tetragonal ordered Ba₀.₅Sr₀.₅ZrO₃ in P4/mmm, strained +6.75% in shear between [100] and [001] / LDA / mean electron mass: 0.47 m_e
monoclinic Sb₂S₃ in C2/m / PET-OMat-S+D3(BJ) (machine-learned potential) / volume: 23.9 Å³/atom; vs observed: Sb2S3 (Pnma): volume = 24.30 Å³/atom (diffraction)
orthorhombic CdZn₂O₃ in Cmc2₁, +3% biaxial strain in (001), no Poisson relaxation / PET-OMat-S+D3(BJ) (machine-learned potential) / energy relative to the unstrained cell: 19.55 meV/atom / mean in-plane stress, positive in tension: 7.292 GPa
L10 AlTi / PBE / density: 3.831 g/cm³ / mean distance to the nearest neighbour: 2.824 Å / lattice constant a: 2.824 Å / lattice constant c: 4.069 Å / mean distance from the Ti site to its 12 nearest neighbours: 2.842 Å; vs observed: AlTi (tetragonal P4/mmm): a = 2.831, c = 4.067 Å (phase in multiphase Ta-doped Ti-Al alloy, XRD Rietveld refinement); AlTi (γ, tetragonal, P4/mmm): density = 3.84 g/cm³
SrAg2ZrSn2 in R3m, +1.6% biaxial strain in the (0001) plane / WC / density of states within about 0.2 eV of the Fermi level: 0.196 states/eV per atom
In2PAs in P-4m2, -1% biaxial strain in the (100) plane / PBE+SOC / calculated smallest direct gap: 0.235 eV
cubic Ga₆La in Pm3̄m / LDA (remark: doubtful: differences from other cells or methods may come from unequal k-meshes, smearings or other settings) / density of states within about 0.2 eV of the Fermi level: 0.503 states/eV per atom
Hf7Fe3B2C6 in P6/mmm / PBE / net moment: 0.08 μB/atom
rhombohedral WHfLi₂O₆ in R3 / PET-OMat-S (machine-learned potential) / lowest optical phonon at the zone centre (negative if imaginary): 149.9 cm⁻¹
orthorhombic ordered GaP₀.₁₂₅As₀.₇₅Sb₀.₁₂₅ in Pmm2 / PBEsol+D3(BJ) / hole mass (harmonic mean over directions): 0.071 m_e
wurtzite BP / PBE+D4 / transverse speed of sound in a polycrystal: 7.503 km/s / elastic Debye temperature: 1088 K; vs observed: BP (F-43m): Debye temperature = 985 K
orthorhombic ordered Tl₃Si₀.₅Ge₀.₅F₇ in Cmmm / r2SCAN / volume: 16.7 Å³/atom
bcc Mo / PBEsol / density of states at the Fermi level: 0.590 states/eV per atom / mean Fermi velocity: 8.104 10⁵ m/s
A15 Ti3Ir in Pm-3n / r2SCAN / lattice constant a: 5.000 Å / density: 8.924 g/cm³ / mean distance to the nearest neighbour: 2.574 Å / shortest distance from Ti to its first shell of neighbours: 2.500 Å / longest distance from Ti to its first shell of neighbours: 3.062 Å; vs observed: a = 5.008 Å (polycrystal, 295 K, powder XRD)
monoclinic Ta₃LaO₉ in C2/m / PBEsol / calculated smallest direct gap: 2.436 eV
cubic HgSO₄ in F4̄3m / HSE06@PBE / calculated band gap: 3.57 eV; vs observed: HgSO4 (Pmn21): band gap = 4.13 eV (298 K, UV-Vis-NIR transmittance)